Simulation summary

NiPd2Fe (space group P4/mmm, #123), biaxially strained by -1% in the (001) plane by DFT-LDA (remark: doubtful) => mean Fermi velocity 2.689 10⁵ m/s
W2MnPd9 (space group P4/mmm, #123) by r2SCAN meta-GGA => net moment 0.60 μB/atom
C4H5BrClN3 (space group P-1, #2) by r2SCAN+rVV10 => mean electron mass 3.69 m_e
MgCr3VTe8 (space group R3m, #160) by DFT (PBEsol) => volume 25.9 Å³/atom
cinnabar-type mercuric selenide (space group P3_221, #154), +3.6% [11-20]/[1-100] shear strain by evGW@r2SCAN => onset of strong absorption (10 per μm) 2.876 eV, reflectance at 589 nm 30.06 %, refractive index at 589 nm 3.421, extinction coefficient at 589 nm 0.139, refractive index at 193 nm 1.453, extinction coefficient at 193 nm 2.142; vs lab value: unstrained HgSe (F-43m): refractive index = 3.46 (at 589 nm)
Cs2TaBr6 (space group Fm-3m, #225) by WC => lowest optical phonon at the zone centre (negative if imaginary) 43.57 cm⁻¹
In2Au2Sn3 (space group I4/mmm, #139), +1% uniaxial deformation along [010] by r2SCAN meta-GGA => density of states within about 0.2 eV of the Fermi level 0.394 states/eV per atom
InNbPt2 (space group P4/mmm, #123) by PET-OMAD-S (machine-learned potential) => shear modulus (Hill average) 50.24 GPa, Young's modulus (Hill average) 137.3 GPa, elastic constant C11 217.6 GPa, elastic constant C12 135.5 GPa, elastic constant C13 150.2 GPa, elastic constant C33 245.4 GPa
CdTaNO2 (space group P4mm) by HSE06 hybrid DFT => calculated band gap 1.62 eV
Ag2SiS3 (space group P2_1/c, #14), +3% uniaxial deformation along [010] by GW (G₀W₀@r2SCAN) => calculated smallest direct gap 2.627 eV
Hf2Te3SCl4 (space group Cm, #8) by rev-vdW-DF2 => hole mass (harmonic mean over directions) 0.689 m_e
Mg2Pd6B (space group Fm-3m, #225), +3% uniaxial deformation along [110] by DFT (PBEsol) => density of states within about 0.2 eV of the Fermi level 0.373 states/eV per atom, energy relative to the unstrained cell 5.852 meV/atom, uniaxial stress, positive in tension 4.185 GPa
rhombohedral BiAlO3 (space group R3c) by DD-r2SCANH => calculated band gap 4.74 eV
ordered MgS0.25Te0.75 (space group R3m, #160) by DFT (PBEsol) => volume 30.4 Å³/atom
Cu3BiS4 (space group P-43m, #215) by DFT (PBEsol) => energy of formation -0.24 eV/atom
CsAuHgS2 (space group Cmme, #67) by GW (G₀W₀@HSE06) => calculated smallest direct gap 3.174 eV
C4H11NO2 (space group P2_1/c, #14), pressure: 1.5 GPa by r2SCAN-L => calculated band gap 5.57 eV
Ba2FePbO6 (space group P4/mmm, #123) by HSE06 hybrid DFT => calculated band gap 0.00 eV
Au5Li (space group P-62m) by PET-OMat-S (machine-learned potential) => elastic constant C44 19.09 GPa, Poisson's ratio (Hill average) 0.411, longitudinal speed of sound in a polycrystal 2.924 km/s, transverse speed of sound in a polycrystal 1.135 km/s, elastic Debye temperature 148.0 K
vanadium dioxide (VO2) (space group Pbcn, #60) by HSE06 hybrid DFT => largest spin moment on one atom 1.051 μB
Fe3Mn2 (space group I4/mmm, #139) by MEAM (force field) => bulk modulus 156 GPa; vs lab value: Fe3Mn2 (alloy, Fm-3m): bulk modulus = 123 GPa (293 K, ultrasonic pulse-echo overlap)
TiSn3S7Se (space group R3m, #160), under uniaxial strain of +2% in the [0001] direction, other dimensions fixed by HSE06 hybrid DFT (remark: doubtful) => hole mass (harmonic mean over directions) 0.965 m_e
CrPd5Te (space group P4/mmm), at 4 GPa by r2SCAN meta-GGA => density of states within about 0.4 eV of the Fermi level 0.677 states/eV per atom, largest spin moment on one atom 3.683 μB
BaSrPdAg3Ga4 (space group I2_12_12_1, #24), +3% uniaxial deformation along [001] by HSE06 hybrid DFT => density of states within about 0.4 eV of the Fermi level 0.453 states/eV per atom, energy relative to the unstrained cell 1.344 meV/atom, uniaxial stress, positive in tension 0.443 GPa